DFT results

At the PBE+D2 level, CoPd in No. 187 shows a near-Fermi-level density of states (DOS, window half-width ≈ 0.2 eV) of 1.014 states/eV per atom, an avg. Fermi velocity vF of 3.337 10⁵ m/s, a spin polarization near the Fermi level of -74.18 % and a max. atomic spin moment ms of 1.931 μ_B. In the lab, CoPd (alloy, Fm-3m) shows an ordered moment of 2 μB (for Co, neutron diffuse scattering). At the DFT (LDA) level, In2HfZrSi2 in No. 164 shows a near-Fermi-level density of states (DOS, window half-width ≈ 0.2 eV) of 0.760 states/eV per atom. According to DFT-r2SCAN, antiperovskite Fe3GaC has a near-Fermi-level density of states (DOS, window half-width ≈ 0.2 eV) of 0.866 states/eV per atom, a spin polarization near the Fermi level of -58.11 % and a max. atomic spin moment ms of 2.174 μ_B. According to DFT-PBE, YFeO3 in Pm-3m has a near-Fermi-level density of states (DOS, window half-width ≈ 0.2 eV) of 0.475 states/eV per atom, a spin polarization near the Fermi level of -67.21 % and a max. atomic spin moment ms of 2.396 μ_B.